{"compound": "Co3Ge3PdSi", "space_group": "Cm, #8", "system": "biaxially strained by -0.8% in the (100) plane", "method": "r2SCAN+rVV10", "average volume per atom [Å^3/atom]": 13.2}
{"compound": "CoCu5Pt", "space_group": "R3m, #160", "system": "ε_biax = +2.4% in the (0001) plane, all other strains zero", "method": "SevenNet-l3i5 (machine-learned potential)", "total energy per atom referenced to zero strain [meV atom⁻¹]": 18.48, "mean biaxial stress (tension positive) [GPa]": 9.176}
{"compound": "L12 Ni3Sn", "space_group": "Pm-3m, #221", "method": "r2SCAN", "average volume per atom [Å^3/atom]": 12.6, "experimental value": "volume 13.03 Å³/atom (diffraction)"}
{"compound": "NbS3-I", "system": "shear strain of +4.5% between the [100] and [010] directions", "method": "GFN1-xTB (tight binding)", "computed electronic band gap [eV]": 0.38, "experimental value": "unstrained NbS3 (P-1): band gap 1.0 eV (photoconduction edge)"}
{"compound": "Au7CuPd", "space_group": "P-31c, #163", "method": "EAM (force field)", "average volume per atom [Å^3/atom]": 16.2}
{"compound": "NaLaTi2O6", "space_group": "P4/mmm", "method": "r2SCAN", "average volume per atom [Å^3/atom]": 11.7}
{"compound": "S4SnZn3", "space_group": "Pm-3m, #221", "method": "PET-MAD-S 1.6 (machine-learned potential)", "bulk elastic modulus [GPa]": 81}
{"compound": "cubic CaMnO3", "method": "PBEsol+DMFT", "remark": "not the ground state", "computed electronic band gap [eV]": 1.67, "experimental value": "CaMnO3 (Pnma): band gap 1.55 eV (onset of optical conductivity)"}
{"compound": "Co2Fe3", "space_group": "P-3m1, #164", "system": "biaxially strained by -1.5% in the (0001) plane", "method": "PBEsol", "length of lattice vector a [Å]": 3.799, "lattice parameter c [Å]": 4.805, "ρ_calc [g/cm^3]": 7.893, "average nearest-neighbor distance [Å]": 2.325, "shortest bond length from Fe to its first coordination sphere [Å]": 2.321, "distance from Fe to its farthest first-shell neighbor [Å]": 2.784}
{"compound": "As2Cd2O7", "space_group": "P-1, #2", "method": "PBEsol", "average volume per atom [Å^3/atom]": 13.8, "experimental value": "As2Cd2O7 (C2/m): volume 13.55 Å³/atom (293 K, diffraction)"}
{"compound": "Pb2MnNSb", "space_group": "P4/mmm", "method": "PBEsol+SOC", "remark": "not the ground state", "D(E) averaged from about 0.2 eV below to about 0.2 eV above EF [states/eV per atom]": 0.567, "largest on-site spin moment [Bohr magnetons]": 3.715, "magnitude of the largest atomic orbital magnetic moment [Bohr magnetons]": 0.010}
{"compound": "Bi4Hg5Sr", "space_group": "P-3m1, #164", "method": "HSE06", "computed electronic band gap [eV]": 0.00}
{"compound": "Ag2Bi2O4Se2Zr", "space_group": "I4/mmm, #139", "system": "biaxially strained by +1.5% in the (001) plane", "method": "PBEsol", "onset of the high-absorption region (α ≥ 10/μm) [eV]": 1.570, "reflectivity R(λ = 589 nm) [%]": 36.86, "n(589 nm)": 3.872, "n(193 nm)": 1.904, "extinction coefficient at 193 nm": 1.967}
{"compound": "Mn7Ga", "space_group": "I4/mmm", "method": "PBEsol", "bulk elastic modulus [GPa]": 239}
{"compound": "CePt", "space_group": "Cmcm, #63", "system": "uniaxially strained by +2.4% along [100]", "method": "PET-OMat-S (machine-learned potential)", "total energy per atom referenced to zero strain [meV atom⁻¹]": 2.185, "σ (uniaxial, tension positive) [GPa]": 1.195}
{"compound": "HfZrTaS6", "system": "sheet", "method": "r2SCAN", "remark": "doubtful", "WF [eV]": 5.27}
{"compound": "AgAl6Co5", "space_group": "Cmmm, #65", "method": "r2SCAN", "D(E) averaged from about 0.4 eV below to about 0.4 eV above EF [states/eV per atom]": 0.341, "spin polarization around the Fermi energy [%]": 21.89, "largest on-site spin moment [Bohr magnetons]": 0.919}
{"compound": "IrNb2O8Ru", "space_group": "Imm2, #44", "system": "biaxially strained by +0.5% in the (001) plane", "method": "TPSS", "total magnetic moment per atom [μB per atom]": 0.08}
{"compound": "CoFe3Ni7Pt", "space_group": "Pmmm, #47", "system": "biaxially strained by +0.5% in the (001) plane", "method": "EAM (force field)", "total energy per atom referenced to zero strain [meV atom⁻¹]": 0.227, "mean biaxial stress (tension positive) [GPa]": 0.644}
{"compound": "RuV2", "space_group": "P-3m1, #164", "method": "PBEsol", "elastic stiffness constant C33 [GPa]": 387.8, "elastic stiffness constant C44 [GPa]": 140.3, "ν_VRH": 0.305, "longitudinal sound velocity vl (polycrystalline) [km/s]": 6.895, "vt (polycrystal) [km/s]": 3.650, "ΘD (elastic) [K]": 517.1}
{"compound": "Cu2O4Zn", "space_group": "Fd-3m, #227", "method": "r2SCAN", "largest on-site spin moment [Bohr magnetons]": 0.952, "ΔE relative to I41/a [meV atom⁻¹]": -78.65}
{"compound": "Zr4Co3NiSi4", "space_group": "I-42m", "system": "+1.5% biaxial strain in the (001) plane", "method": "r2SCAN", "D(E) averaged from about 0.4 eV below to about 0.4 eV above EF [states/eV per atom]": 0.787, "spin polarization around the Fermi energy [%]": -48.27, "largest on-site spin moment [Bohr magnetons]": 0.839}
{"compound": "Pt2Se8SnV", "space_group": "P2/m, #10", "method": "r2SCAN+rVV10", "D(E) averaged from about 0.4 eV below to about 0.4 eV above EF [states/eV per atom]": 0.290, "spin polarization around the Fermi energy [%]": 43.06, "isotropic shear modulus μ (Hill approximation) [GPa]": 22.35, "isotropic Young's modulus in the Voigt–Reuss–Hill (VRH) scheme [GPa]": 57.18, "largest on-site spin moment [Bohr magnetons]": 1.617, "ν_VRH": 0.279}
{"compound": "AgC5N6H3", "space_group": "P2_1/c, #14", "system": "uniaxially strained by +2.4% along [001]", "method": "PBEsol", "remark": "without LO-TO splitting", "ω_max(Γ) [cm^-1]": 3067}